DFT results

With r2SCANh, we obtain for ordered InP₀.₇₅As₀.₂₅ [I2₁2₁2₁, No. 24] a computed widest gap near the Fermi level of 1.225 eV and a computed gap between filled and empty levels of 1.225 eV.

Calculations on a Hf-on-Lu substitution (HfLu) in alpha-KLuW₂O₈ (1/4 substitution) with HSE06 hybrid DFT yield a computed widest gap near the Fermi level of 4.336 eV and a computed gap between filled and empty levels of 0.000 eV.

Calculations on a neutral vacancy on the H sublattice (VH) (site 3 of 3) in β-CaB₂H₈ [P4₂/m, No. 84] (calculated in a cell of 44 atoms) with HSE06 hybrid DFT yield a computed widest gap near the Fermi level of 3.079 eV, a computed gap between filled and empty levels of 2.209 eV, a net spin moment of the cell of 1 μB and a largest spin moment on one atom of 0.116 μB.

With HSE06 hybrid DFT, we obtain for a S-on-O substitution (SO) (next to 3 Ga) in ScInGa₂O₆ [Cm, No. 8] (1/18 substitution) a computed widest gap near the Fermi level of 3.356 eV and a computed gap between filled and empty levels of 3.356 eV.

With HSE06 hybrid DFT, we obtain for Y₂Te₃ [Fddd, No. 70] a computed widest gap near the Fermi level of 1.282 eV and a computed gap between filled and empty levels of 1.282 eV.

Calculations on an As-on-O substitution (As_O) (site 4 of 4) in Ba₂VO₄ [P2₁/c, No. 14] (1/16 substitution) with r2SCAN+D3(BJ)-ATM (remark: doubtful) yield a computed widest gap near the Fermi level of 1.595 eV.

With HSE06 hybrid DFT, we obtain for K₂CN₂ [C2/m, No. 12] a computed widest gap near the Fermi level of 4.459 eV and a computed gap between filled and empty levels of 4.459 eV.

Calculations on Fr2AgSbCl6 [Fm-3m] with HSE06 hybrid DFT yield a computed widest gap near the Fermi level of 2.330 eV and a computed gap between filled and empty levels of 2.330 eV.

Calculations on M'-YTaO₄ [P2/c, No. 13] with r2SCAN+D3(BJ)-ATM yield a computed widest gap near the Fermi level of 4.594 eV and a computed gap between filled and empty levels of 4.594 eV. As measured, it has an optical gap of 5.1 eV (at an unstated temperature, from absorption and luminescence, on a powder).

Calculations on InAlI4 [P21/m] with HSE12s yield a computed widest gap near the Fermi level of 3.360 eV and a computed gap between filled and empty levels of 3.360 eV.

Calculations on a S-on-O substitution (SO) (site 4 of 4) in Ba₃Sr₄O₇ [Immm, No. 71] (1/14 substitution) with r2SCAN meta-GGA yield a computed widest gap near the Fermi level of 2.868 eV and a computed gap between filled and empty levels of 2.868 eV.

Calculations on Ta substituting for Ge in orthorhombic MgGeN2 [Pna21] (1 in 8) with rMGGAC yield a computed widest gap near the Fermi level of 3.611 eV and a computed gap between filled and empty levels of 0.000 eV. Measurements on MgGeN2 (Pna21) find a band gap of 4.28 eV (film, optical transmittance).

Calculations on a Sb-on-Mg substitution (SbMg) in RbMgCl₃ [Pm3̄m, No. 221] (1/7 substitution) with r2SCAN meta-GGA yield a computed widest gap near the Fermi level of 3.394 eV and a computed gap between filled and empty levels of 0.000 eV.

With HSEsol, we obtain for a freestanding sheet of ordered Zr₀.₅Ti₀.₅SeTe (remark: doubtful) a computed widest gap near the Fermi level of 0.345 eV.

Calculations on a N-on-O substitution (NO) (4-fold site) in Ba₂Sc₂O₅ [Cm, No. 8] (1/20 substitution) with GW (G0W0 from r2SCAN) yield a computed widest gap near the Fermi level of 2.291 eV and a computed gap between filled and empty levels of 2.291 eV.

With HSE06 hybrid DFT, we obtain for a vanadium-on-Ti substitution (site 1 of 3) in ordered TiPtGe₀.₄Si₀.₆ [Imm2, No. 44] (1/10 substitution) (remark: doubtful) a computed widest gap near the Fermi level of 1.145 eV.

Calculations on ZnO [R3m, No. 160] with DSH yield a computed widest gap near the Fermi level of 3.622 eV and a computed gap between filled and empty levels of 3.622 eV. Experimentally, ZnO (P63mc) has a band gap of 3.2 eV (bulk).

With HISS, we obtain for P substituting for Sb (site 1 of 5) in Ga5Al2As2Sb5 [P1] (1 in 10) a computed widest gap near the Fermi level of 1.127 eV and a computed gap between filled and empty levels of 1.127 eV.

With B3PW91, we obtain for MgZn3S3Te [Pm] a computed widest gap near the Fermi level of 2.518 eV and a computed gap between filled and empty levels of 2.518 eV.

With r2SCAN meta-GGA, we obtain for Ca2NiWO6 [P21/c] a computed widest gap near the Fermi level of 2.216 eV and a computed gap between filled and empty levels of 2.216 eV.

With DFT (PBEsol), we obtain for a Pd-on-Si substitution (PdSi) in gamma-Mg₂SiO₄ (1/8 substitution) a computed widest gap near the Fermi level of 3.211 eV and a computed gap between filled and empty levels of 0.000 eV. In the lab, undoped Mg2SiO4 (forsterite, olivine, Pnma) shows a band gap of 8.8 eV (approximate).

With r2SCAN meta-GGA, we obtain for a Ta-on-vanadium substitution (Ta_V) in VAl₄O₇ [Cmcm, No. 63] (1/4 substitution) (remark: doubtful) a computed widest gap near the Fermi level of 0.320 eV and a computed gap between filled and empty levels of 0.249 eV.

Calculations on a neutral Sn vacancy (site 1 of 2) in CdSnSe2 [P-1] (24-atom cell) with B3LYP yield a computed widest gap near the Fermi level of 0.594 eV and a computed gap between filled and empty levels of 0.594 eV.

Calculations on Cs₂RbAsF₆ [Fm3̄m, No. 225] with vdW-DF3-opt2 yield a computed widest gap near the Fermi level of 4.516 eV and a computed gap between filled and empty levels of 4.516 eV.

With HSE06 hybrid DFT, we obtain for an As-on-O substitution (AsO) (next to 1 Ni) in Ba₃NiO₄ [R3̄c, No. 167] (1/16 substitution) a computed widest gap near the Fermi level of 1.337 eV, a computed gap between filled and empty levels of 1.337 eV, a net spin moment of the cell of 7 μB and a largest spin moment on one atom of 1.539 μB.

Calculations on Ga substituting for Si in Cu2CdSiS4 [Pmn21] (1 in 4) with HSE06 hybrid DFT yield a computed widest gap near the Fermi level of 2.263 eV and a computed gap between filled and empty levels of 0.000 eV. When undoped Cu2CdSiS4 (wurtz-stannite, Pmn21) is measured, the band gap is 2.45 eV (300 K, indirect).

Calculations on a Re-on-Zn substitution (ReZn) (site 3 of 5) in ZnS [Cm, No. 8] (1/15 substitution) with DFT-LDA (remark: doubtful: the moment doesn't fit the electron count, so bands are partly filled on this k-mesh) yield a computed widest gap near the Fermi level of 0.975 eV and a computed gap between filled and empty levels of 0.000 eV. Experimentally, undoped ZnS (β (cubic)) has a band gap of 3.6 eV (direct).

Calculations on AgIn4AlTe8 [P-42m] with HSE06 hybrid DFT yield a computed widest gap near the Fermi level of 1.193 eV and a computed gap between filled and empty levels of 1.193 eV.

Calculations on Sn substituting for P (site 1 of 4) in In3GaP2As2 [R3m] (1 in 12) with HSE06 hybrid DFT yield a computed widest gap near the Fermi level of 0.201 eV and a computed gap between filled and empty levels of 0.000 eV.

With r2SCAN meta-GGA, we obtain for a Se-on-S substitution (SeS) (6-fold site) in BaMg₂S₃ [Immm, No. 71] (1/27 substitution) a computed widest gap near the Fermi level of 2.377 eV and a computed gap between filled and empty levels of 2.377 eV.

Calculations on Te substituting for Se (5-fold site) in SrLuCuSe3 [Cmcm] (1 in 18) with HSE06 hybrid DFT yield a computed widest gap near the Fermi level of 1.923 eV and a computed gap between filled and empty levels of 1.923 eV.

With DSH, we obtain for scheelite-type BaMoO₄ a computed widest gap near the Fermi level of 7.578 eV and a computed gap between filled and empty levels of 7.578 eV. In the lab, BaMoO4 (I41/a) shows an optical gap of 4.5 eV (scheelite, powder, ball-milled 5 h at 500 rpm, crystallite size 24 nm, UV-Vis absorption).